Calculated properties

G₀W₀@HSE06 gives FeV(BO₃)₂ (space group P312) a smallest same-spin direct gap from G0W0 on top of HSE06 of 3.38 eV, a splitting between majority- and minority-spin conduction band edges in HSE06-based G0W0 of 1.65 eV, a QP energy gap E_g from HSE06-based G0W0 of 3.32 eV and a VBM spin splitting (G0W0, HSE06 starting point) of 1.44 eV.

r2SCAN meta-GGA predicts that Na₃RuO₄ (space group P2/c) has a maximum atomic magnetic moment μ_max of 1.45 μB, a magnetization of 0.00 T and a FM stabilisation energy against the most favourable competing order of -64.1 meV per magnetic atom.

r2SCAN+rVV10 predicts that Cd₃TeO₅ (space group P2₁) has a cell volume per atom of 13.8 Å³/atom.

PET-MAD, harmonic, on a structure that the potential relaxed and DFT didn't predicts that ordered ScSn₀.₅Si₀.₅Se₃ (space group P-1) has a MLIP-predicted lowest ω_opt(Γ) (< 0 if imaginary) of 47 cm^-1, a maximum phonon frequency at Γ from a machine-learned interatomic potential (no NAC) of 430 cm^-1, a phonon ω_min over cell-doubling q (ML potential, < 0 if imaginary) of 24 cm^-1, an imaginary soft-mode frequency from an ML potential (most negative value, 0 if none) of 0 cm^-1, a phonon ω_max (MLIP) of 439 cm^-1 and a mean phonon frequency ⟨ω⟩ (MLIP) of 165 cm^-1.

r2SCAN meta-GGA gives Hg₂XeF₆ (space group Cmce) a magnetic moment per atom of 0.00 μB/atom.

r2SCAN+rVV10 gives La2CoTiS5 (space group P4mm) a maximum atomic magnetic moment μ_max of 1.69 μB, a magnetization of 0.00 T, a magnitude of the spin polarization at the Fermi level of 0.00 % and a FM stabilisation energy against the most favourable competing order of -13 meV per magnetic atom.

r2SCAN meta-GGA gives hexagonal FeGe (space group P6/mmm) a shear modulus of elasticity of 65 GPa and a Young's modulus of elasticity of 165 GPa.

r2SCAN meta-GGA gives HfNbNi₂ (space group R3m) a ΔH_f of -0.31 eV per atom.

r2SCAN meta-GGA predicts that a (0001) slab of MgCr₂C (space group P6₃/mmc) has a work function Φ of 3.75 eV.

PBEsol+DMFT at 600 K with a fixed double counting predicts that GaTi4N3 (space group P63/mmc) has a percentage of magnetic-ion-derived states at the poorer edge of the DMFT gap E_g, reported as 0 if E_g is zero or set by a wide band of 0.00 %.

r2SCAN+rVV10 predicts that CdTh₅Se₄ (space group I4/m) has a B_0 of 97 GPa.

PBEsol+DMFT at 600 K with a fixed double counting gives Fe₃PdSb₄ (space group P6₃/mmc) (double counting: fixed, kelvin: 600) a percentage of magnetic-ion-derived states at the poorer edge of the DMFT gap E_g, reported as 0 if E_g is zero or set by a wide band of 0.00 %.

B3LYP predicts that CaSmAlTiO₆ (space group Pc) has a theoretical density of 5.44 g/cm³ and a decomposition energy ΔE_d (compound minus competing phases) of 49 meV atom⁻¹.

r2SCAN meta-GGA predicts that V₂FeIr (space group Cmcm) (non-spin-polarized) has a ΔH_f of -0.18 eV per atom.

r2SCAN meta-GGA gives Sr₉Mo₇O₂₄ (space group R-3) a cell volume per atom of 13.1 Å³/atom.

r2SCAN meta-GGA predicts that LiScAuAl (space group F-43m) has a cell volume per atom of 16.4 Å³/atom.

r2SCAN meta-GGA predicts that Mn₃CuAl₂Ge₂ (space group P-4m2) has a B_0 of 103 GPa.

r2SCAN meta-GGA predicts that CoGa₂Al₆ (space group P-62m) has a shear modulus of elasticity of 44 GPa and a Young's modulus of elasticity of 113 GPa.

r2SCAN meta-GGA predicts that Ag5H2F12 (space group P21/c) has a theoretical density of 5.29 g/cm³, a decomposition energy ΔE_d (compound minus competing phases) of 5 meV atom⁻¹ and a cohesive energy of 2.95 eV per atom.

r2SCAN meta-GGA predicts that the (112) surface of La5Ru2Bi (space group I4/mcm) (remark: perhaps lowered by a distortion) has a surface formation energy of 0.65 J/m^2.

r2SCAN+U+rVV10 gives CoHfSnO₆ (space group P-1) a calculated direct gap E_g^dir of 1.65 eV.

r2SCAN meta-GGA predicts that ZnScNb₂N₅ (space group Cm) has a maximum atomic magnetic moment μ_max of 0.09 μB, a magnetization of 0.01 T and a magnitude of the spin polarization at the Fermi level of 1 %.

r2SCAN meta-GGA predicts that Li2TaO3 (space group C2) has a magnetic moment per atom of 0.00 μB/atom.

r2SCAN+rVV10 predicts that HfNiAs₂ (space group P4₂/mmc) has a magnetic moment per atom of 0.00 μB/atom.

r2SCAN meta-GGA predicts that O3-NaCoO2 (space group R-3m) has a calculated E_g of 1.77 eV.

r2SCAN0 predicts that LiBaCl₃ (space group Pnma) has a ΔH_f of -2.65 eV per atom.

r2SCAN meta-GGA gives ScVO₄ (space group P2/c) a B_0 of 159 GPa. In experiments on ScVO4 (zircon, I41/amd), the bulk modulus is 178 GPa (300 K, high-pressure powder XRD).

r2SCAN+rVV10 gives TiTeF8 (space group I-42m) a cell volume per atom of 15.0 Å³/atom.

AFQMC on cohesion (with the RPA's size correction) gives CaZr(BO₃)₂ (space group R-3) an AFQMC cohesive energy of 6.86 eV per atom and a ratio of the correlation contribution to the total cohesive energy of 27 %.

r2SCAN+rVV10 predicts that BiScTe₃ (space group R-3m) has a theoretical density of 6.45 g/cm³, a decomposition energy ΔE_d (compound minus competing phases) of 39 meV atom⁻¹ and a cohesive energy of 3.67 eV per atom.

r2SCAN meta-GGA predicts that ordered Sc₀.₆In₀.₄N (space group P-3m1) has a cell volume per atom of 11.9 Å³/atom.

HSE06+D3 gives TiW₂O₇ (space group I-4m2) a cell volume per atom of 12.4 Å³/atom.